HSE03 gives a (010) film of Pd3Te2 (about 11 Å thick) an electron work function of 4.7 eV.

PET-OMat-S (machine-learned potential) predicts that Pt2Ni3GeSi3 [Amm2, #38] has a mean atomic volume of 13 A^3/atom.

r²SCAN gives the (100) face of CrCoPt2 [I4/mmm, #139] (3.7 Å thick film) (remark: not the ground state) a total magnetic moment per atom of 1.7 μB per atom.

PBEsol predicts that the (11-20) face of Pd2Te3 [R-3m, #166] (4.0 Å thick film) has a density of states within about 0.2 eV of the Fermi energy of 0.400 states/eV per atom.

HISS predicts that FrK2As [Fm-3m, #225] has a me* of 0.13 m_e.

HSE06+D3 predicts that a freestanding sheet of Hf3TiS8 [R-3m, #166] (1L nanosheet) has an electron affinity of 5.3 eV.

r²SCAN+D3(BJ) gives Hf3ZrS7Se [Pm, #6] a lattice parameter a of 6.333 Å, a unit-cell parameter b of 3.659 Å and a lattice constant c of 11.85 Å.

In experiments on Cd2P3I (Cc), the band gap is 1.83 eV. r²SCAN gives Cd2P3I [C2/c] a theoretical direct band gap of 1.895 eV.

optB88-vdW predicts that the (001) face of TaPd3 [Pmmn, #59] (4.8 Å thick film) (remark: doubtful) has a density of states within about 0.2 eV of the Fermi energy of 0.668 states/eV per atom.

PBEsol predicts that a neutral Ti vacancy in Ti2MoRh9 [P4/mmm] (48-atom cell, from the pure elements) has an energy of formation of 5.0 eV.

PBEsol gives F substituting for O in SrCu7O12 [Im-3] (1 in 24) an energy of substitution of -1.7 eV.

PBEsol predicts that the (110) face of Hf3Mn2Pd [P4/mmm, #123] (9.0 Å thick film) has a total magnetic moment per atom of 0.3 μB per atom.

HSE06 gives V substituting for Ge in chalcopyrite CdGeP2 [I-42d] (1 in 8) an energy of substitution of -0.2 eV.

r²SCAN gives the (11-20) face of RbNbCl6 [R-3m, #166] (9.6 Å thick film) a surface energy per unit area of 0.0 J m-2.

HSE06 predicts that Co substituting for Ni in Ru3NiAl4 [Pmmm] (16.7% Co) has a density of states within about 0.4 eV of the Fermi energy of 0.292 states/eV per atom.

r²SCAN gives the neutral Al vacancy in Ca3Pd4Al4 [I-42m, #121] (vs. pure elements, 33 atoms/cell) an energy of formation of 1.6 eV.

r²SCAN gives a (100)-cut slab of CoZnSn (with a thickness of about 10 Å, orientation given in the ordered crystal's own axes) an electron work function of 4.6 eV.

evGW0@r²SCAN predicts that Sn12GeSiO16 [P3m1, #156] has a theoretical maximum bandgap in the neighbourhood of the Fermi energy of 3.052 eV and a theoretical occupied-unoccupied gap of 3.052 eV.

mBEEF gives a neutral In self-interstitial in Mg2In9Ga [P4/mmm, #123] (vs. pure elements, 24 atoms/cell) (remark: doubtful: it includes the strain energy of another functional's geometry) an energy of formation of 0.0 eV.

r²SCAN predicts that Ta3Mo3C4N2 [P2] has a formation energy per atom of -0.6 eV/atom.

r²SCAN gives the (100) face of SrMgHfPt2 [I-4m2, #119] (4.3 Å thick film) an average nearest-neighbour interatomic distance of 2.671 Å, a film thickness t from the outermost nuclear positions of 2.724 Å and a shortest nearest-neighbor distance of 2.502 Å.

PBEsol gives the (100) face of CdZnS2 [Pmn21, #31] (3.9 Å thick film) an electron affinity of 3.6 eV.

MACE-MPA-0 (machine-learned potential) predicts that Ba4Y4SbAs3 [Amm2, #38] has a formation energy per atom of -0.9 eV/atom.

HSE06 predicts that a (110)-cut slab of BaPdS2 (~11 Å thick, outermost Ba replaced by Pb) has an ionisation energy of 5.5 eV.

rev-vdW-DF2 predicts that TaPtTe5 [Cmcm] has a density of states within about 0.4 eV of the Fermi energy of 0.304 states/eV per atom.

HISS+SOC gives the (11-20) face of ScInSe2 [R3m, #160] (9.6 Å thick film) a theoretical direct band gap of 1.514 eV.

Measurements on SiO2 (P42/mnm) find an optical gap of 8.75 eV (single crystal, 290 K, optical absorption threshold). B3LYP predicts that stishovite (SiO2) has a theoretical maximum bandgap in the neighbourhood of the Fermi energy of 8.152 eV and a theoretical occupied-unoccupied gap of 8.152 eV.

r²SCAN+D3(BJ) gives the neutral Ti vacancy (site 1 of 2) in Cu2Ti3O8 [C2/m, #12] (vs. pure elements, 26 atoms/cell) (remark: not the ground state; doubtful: it includes the strain energy of another functional's geometry) an energy of formation of 12.8 eV.

rMS-RPBEl predicts that a neutral Al-on-Cu antisite defect in YCu3Al2 [P6/mmm, #191] (54 atoms/cell) has a density of states within about 0.4 eV of the Fermi energy of 0.415 states/eV per atom.

r²SCAN gives Zr at the Nb position in Mg4NbRh5 [P4/mmm, #123] (substitution level 1/4) an energy of substitution of -1.0 eV.

PET-MAD-S 1.6 (machine-learned potential) gives Ag4AuSnBiSb [I212121, #24] a mean atomic volume of 21 A^3/atom.

MGGAC predicts that the (001) surface of NbWB [Cmcm] (7.9 Å film) has an electron work function of 3.9 eV.